First-principles data

Q: What does DFT (LDA) give for monoclinic NiPdSi2 in P2_1/m (remark: without LO-TO splitting)?
A: The ω_max(Γ) is 403 cm^-1.

Q: What does DFT-PBEsol give for the W_V defect in hexagonal V2Ti3Si3 in P6_3/mcm (1 in 8)?
A: The substitution energy is 0.60 eV.

Task: estimate the HSE06@PBE result for the V_S^0 defect (site 3 of 4) in trigonal Zn3MgS4 in P3m1 (under +1% of biaxial strain in the (0001) plane, 32-atom cell).
Answer: calculated largest energy gap near the Fermi level 2.647 eV and calculated occupied-unoccupied gap 2.647 eV
Experimentally, Zn0.75Mg0.25S (alloy, P63mc) has a band gap of 3.95 eV (film, 300 K, optical transmission).

Q: What does GFN1-xTB (tight binding) give for tetragonal Ga4P2SbAs in I-4?
A: The K0 is 63 GPa.